Crystal & Symmetry & System & Method & Remark & Result & experimental value \\
\hline
wolframite-type GaTaO$_4$ & - & under biaxial strain of -2.4% in the (001) plane & HSE06 hybrid DFT & - & lattice constant a 4.486 Å; lattice constant b 5.438 Å; c-axis lattice parameter 5.061 Å; crystal density 8.465 g/cm^3; avg. NN distance r$_{NN}$ 1.907 Å; minimum distance from Ta to its nearest neighbors 1.886 Å & GaTaO4 (P2/c): a = 4.592, b = 5.569, c = 4.965 Å (powder, Rietveld refinement, on the paper's own axes) \\
PtZr$_2$S$_3$Se$_3$ & P3m1 & - & rVV10 & - & theoretical minimum direct band gap 0.868 eV & - \\
SrGaAlS4 & P4/nbm & - & WC & - & formation enthalpy -1.34 eV per atom & - \\
BaPbCdO2Br2 & Cm & - & r2SCAN meta-GGA & - & crystal density 6.209 g/cm^3; avg. NN distance r$_{NN}$ 2.451 Å; lattice constant a 12.42 Å; lattice constant b 4.084 Å; c-axis lattice parameter 8.036 Å; conventional unit cell angle β 121.7 ° & - \\
Mg$_3$ZnSe$_2$Te$_2$ & R3m & - & GGA-PBEsol & doubtful & mean electronic dielectric constant ε$_∞$ 6.020; zero-frequency electronic refractive index (directional average) 2.454 & - \\
MgCdZn$_2$Te$_4$ & I-42m & - & r2SCAN meta-GGA & - & lattice constant a 6.281 Å; c-axis lattice parameter 12.75 Å; crystal density 5.134 g/cm^3; avg. NN distance r$_{NN}$ 2.702 Å; Te–neighbour distance averaged over the 4 closest atoms 2.735 Å & - \\
AgSbS & Pnma & - & GGA-PBEsol & - & V/N 26.1 Å³/atom & - \\
LaAgOSe & P4/nmm & - & DD-RSH-CAM+SOC & - & theoretical energy gap 2.47 eV & - \\
Pt$_2$SSe & P-4m2 & -3% strain along [110], no Poisson relaxation & r2SCANh & - & theoretical minimum direct band gap 1.286 eV & - \\
YScIrNi & F-43m & - & SevenNet-l3i5 (machine-learned potential) & - & Hill-averaged shear modulus G$_H$ 30.73 GPa; polycrystalline Young's modulus (Hill) 85.43 GPa; elastic stiffness coefficient c$_{11}$ 171.9 GPa; elastic stiffness coefficient c$_{12}$ 108.4 GPa; elastic stiffness coefficient c$_{44}$ 30.07 GPa; Poisson's ratio (Voigt–Reuss–Hill average) 0.390 & - \\
BaMnWO$_6$ & P312 & [11-20] axis strained uniaxially by -1% & LAK & - & highest spin moment of any atom 2.882 Bohr magnetons & - \\
Ti$_4$O & Pm-3m & lattice parameters set to Zr$_4$O values & TASK & - & theoretical energy gap 0.00 eV & - \\